Calculated properties

r2SCAN gives Hf3ScGe4Sb4 [Fmm2] an a of 7.596 Å, a b lattice parameter of 7.599 Å, a cell length c of 17.31 Å, a ρ of 9.026 g/cm^3 and an average nearest-neighbor distance of 2.830 Å.
r2SCAN gives NiPtAu2Ag4 [Pm] (+3% biaxial strain in the (001) plane) an a of 5.009 Å, a b lattice parameter of 2.944 Å, a cell length c of 9.234 Å, a ρ of 13.41 g/cm^3, an average nearest-neighbor distance of 2.771 Å and a minimum distance from Au to its nearest neighbors of 2.708 Å.
r2SCAN gives Hf3Fe [Cmcm] an a of 3.218 Å, a b lattice parameter of 10.82 Å, a cell length c of 8.753 Å, a ρ of 12.89 g/cm^3, an average nearest-neighbor distance of 2.554 Å and a shortest distance between iron and a neighbouring atom of 2.541 Å.
r2SCAN predicts that Pt3Se [Cmcm] has an a of 9.019 Å, a b lattice parameter of 5.407 Å, a cell length c of 5.591 Å, a ρ of 16.18 g/cm^3, an average nearest-neighbor distance of 2.483 Å and a minimum distance from Se to its nearest neighbors of 2.448 Å.
PBEsol gives Np [Im-3m] an a of 3.232 Å, a ρ of 23.31 g/cm^3 and an average nearest-neighbor distance of 2.799 Å. When Np (α, Pnma) is measured, the density is 20.25 g/cm³ (293 K).
r2SCAN predicts that Pt5Au3 [R-3m] has an a of 5.648 Å, a cell length c of 13.95 Å, a ρ of 20.24 g/cm^3 and an average nearest-neighbor distance of 2.824 Å.
HSE06 predicts that Cu4Ge2TeSSe4 [Cm] has an a of 6.879 Å, a b lattice parameter of 11.83 Å, a cell length c of 13.06 Å, a ρ of 5.467 g/cm^3, an average nearest-neighbor distance of 2.371 Å and a cell angle beta (conventional cell) of 90.14 degrees.
PBEsol gives PdNi2B [Cmcm] an a of 2.955 Å, a b lattice parameter of 8.249 Å, a cell length c of 6.658 Å, a ρ of 9.602 g/cm^3 and an average nearest-neighbor distance of 2.086 Å.
r2SCAN gives Sc2Cu2In [P4/mbm] an a of 7.229 Å, a cell length c of 3.437 Å, a ρ of 6.135 g/cm^3 and an average nearest-neighbor distance of 2.675 Å.
r2SCAN gives YNiCu [Pmma] an a of 4.023 Å, a b lattice parameter of 3.702 Å, a cell length c of 7.121 Å, a ρ of 6.612 g/cm^3 and an average nearest-neighbor distance of 2.524 Å.
PBEsol gives Bi [Pnma] an a of 6.373 Å, a b lattice parameter of 4.566 Å, a cell length c of 4.561 Å, a ρ of 10.46 g/cm^3 and an average nearest-neighbor distance of 3.213 Å. Experiment gives Bi (α, R-3m) a density of 9790 kg/m³ (293 K).
r2SCAN gives MgZnO2 [P3m1] (-1.5% uniaxial strain along [11-20]) an a of 3.264 Å, a cell length c of 5.154 Å, a ρ of 4.292 g/cm^3, an average nearest-neighbor distance of 1.967 Å, a minimum distance from Mg to its nearest neighbors of 1.957 Å and a maximum distance from Mg to its first-shell neighbors of 1.978 Å.
r2SCAN predicts that ZrRuSi [P-62m] has an a of 6.681 Å, a cell length c of 3.697 Å, a ρ of 7.683 g/cm^3, an average nearest-neighbor distance of 2.579 Å, a minimum distance from Zr to its nearest neighbors of 2.731 Å and a maximum distance from Zr to its first-shell neighbors of 3.038 Å. When it is measured, a = 6.684, c = 3.672 Å.
PBEsol gives Fe5Si2Ge [I4/mmm] an a of 5.568 Å, a cell length c of 5.547 Å, a ρ of 7.880 g/cm^3 and an average nearest-neighbor distance of 2.408 Å.
r2SCAN predicts that VPdAu [Pmmm] (+1% uniaxial strain along [001]) has an a of 2.811 Å, a b lattice parameter of 3.805 Å, a cell length c of 8.429 Å, a ρ of 13.05 g/cm^3, an average nearest-neighbor distance of 2.721 Å and a minimum distance from Pd to its nearest neighbors of 2.683 Å.
PBEsol gives FeGaIn [Pmmm] (spins ferromagnetic) an a of 2.788 Å, a b lattice parameter of 4.021 Å, a cell length c of 4.468 Å, a ρ of 7.970 g/cm^3 and an average nearest-neighbor distance of 2.509 Å.
r2SCAN predicts that Ni5O8 [F-43m] (remark: doubtful) has an a of 7.999 Å, a ρ of 5.469 g/cm^3 and an average nearest-neighbor distance of 1.879 Å.
r2SCAN gives CaNiN [P4/mmm] (-0.8% uniaxial strain along [001]) an a of 3.571 Å, a cell length c of 3.484 Å, a ρ of 4.215 g/cm^3, an average nearest-neighbor distance of 2.003 Å, a minimum distance from Ca to its nearest neighbors of 2.525 Å and a maximum distance from Ca to its first-shell neighbors of 2.525 Å.
r2SCAN gives TiSiGe [Amm2] an a of 3.614 Å, a b lattice parameter of 3.589 Å, a cell length c of 13.99 Å, a ρ of 5.438 g/cm^3, an average nearest-neighbor distance of 2.543 Å and a minimum distance from Ge to its nearest neighbors of 2.455 Å.
r2SCAN predicts that α-TiPt (-1% biaxial strain in the (100) plane) has an a of 4.645 Å, a b lattice parameter of 2.736 Å, a cell length c of 4.808 Å, a ρ of 13.21 g/cm^3, an average nearest-neighbor distance of 2.728 Å and a minimum distance from Pt to its nearest neighbors of 2.728 Å. Experiment gives TiPt (Pmma) a = 4.55 Å (powder, X-ray diffraction, on the paper's own axes).
r2SCAN predicts that Li7Mg5Ni4Ag2 [Cm] (-0.5% biaxial strain in the (001) plane) has an a of 17.76 Å, a b lattice parameter of 4.388 Å, a cell length c of 7.521 Å, a ρ of 3.830 g/cm^3, an average nearest-neighbor distance of 2.603 Å and a minimum distance from Ni to its nearest neighbors of 2.566 Å.
r2SCAN predicts that Nb5C4N [R-3m] has an a of 3.159 Å, a cell length c of 38.75 Å, a ρ of 7.832 g/cm^3, an average nearest-neighbor distance of 2.221 Å, a minimum distance from C to its nearest neighbors of 2.194 Å and a maximum distance from C to its first-shell neighbors of 2.252 Å.
r2SCAN+D3(BJ) gives TaTi2Se4Te2 [P3m1] (+2% biaxial strain in the (0001) plane) an a of 3.622 Å, a cell length c of 19.89 Å, a ρ of 6.229 g/cm^3, an average nearest-neighbor distance of 2.667 Å, a minimum distance from Ti to its nearest neighbors of 2.604 Å and a maximum distance from Ti to its first-shell neighbors of 2.614 Å.
HSE06+D3 gives C4H12Ag2N4O8Pt [P21/c] (at 0.5 GPa) an a of 3.601 Å, a b lattice parameter of 8.977 Å, a cell length c of 20.14 Å, a ρ of 3.405 g/cm^3, an average nearest-neighbor distance of 1.207 Å and a minimum distance from H to its nearest neighbors of 1.011 Å.
r2SCAN gives TiW2Mo4Al [R3m] an a of 4.464 Å, a cell length c of 43.40 Å, a ρ of 10.99 g/cm^3, an average nearest-neighbor distance of 2.693 Å, a minimum distance from Mo to its nearest neighbors of 2.656 Å and a maximum distance from Mo to its first-shell neighbors of 3.191 Å.
PBEsol gives ScZr5Co6 [Immm] (no spin) an a of 4.429 Å, a b lattice parameter of 6.239 Å, a cell length c of 13.28 Å, a ρ of 7.735 g/cm^3 and an average nearest-neighbor distance of 2.689 Å.
HSE06 predicts that Mg2GeO4 [I4/mmm] (at 16 GPa) has an a of 3.563 Å, a cell length c of 10.42 Å, a ρ of 4.650 g/cm^3, an average nearest-neighbor distance of 1.814 Å and a mean first-shell distance ⟨R⟩ for the Mg site of 1.864 Å. In the lab, Mg2GeO4 (olivine, Pnma) at ambient pressure shows a density of 4.029 g/cm³ (single crystal, 298 K).
r2SCAN gives TaTi3Si4C8 [R3m] (at 2 GPa) an a of 3.178 Å, a cell length c of 64.43 Å, a ρ of 4.712 g/cm^3, an average nearest-neighbor distance of 1.931 Å, a minimum distance from Si to its nearest neighbors of 1.888 Å and a maximum distance from Si to its first-shell neighbors of 1.933 Å.
PBEsol gives BaLuO6I [P312] an a of 5.547 Å, a cell length c of 5.516 Å, a ρ of 6.047 g/cm^3 and an average nearest-neighbor distance of 2.022 Å.
r2SCAN+D3(BJ) predicts that Ti2AsPSe8 [C2/m] (-3.6% biaxial strain in the (001) plane) has an a of 11.62 Å, a b lattice parameter of 6.699 Å, a cell length c of 8.591 Å, a ρ of 5.478 g/cm^3, an average nearest-neighbor distance of 2.497 Å and a minimum distance from Se to its nearest neighbors of 2.459 Å.
HSE06 gives Cu2CdSiSe2Te2 [C2] an a of 12.78 Å, a b lattice parameter of 5.961 Å, a cell length c of 5.945 Å, a ρ of 5.574 g/cm^3, an average nearest-neighbor distance of 2.445 Å and a cell angle beta (conventional cell) of 116.4 degrees.
r2SCAN gives Ga2As2Se3Te3 [P2/m] (+1% uniaxial strain along [010]) an a of 6.719 Å, a b lattice parameter of 3.949 Å, a cell length c of 10.04 Å, a ρ of 5.800 g/cm^3, an average nearest-neighbor distance of 2.670 Å and a minimum distance from Te to its nearest neighbors of 2.714 Å.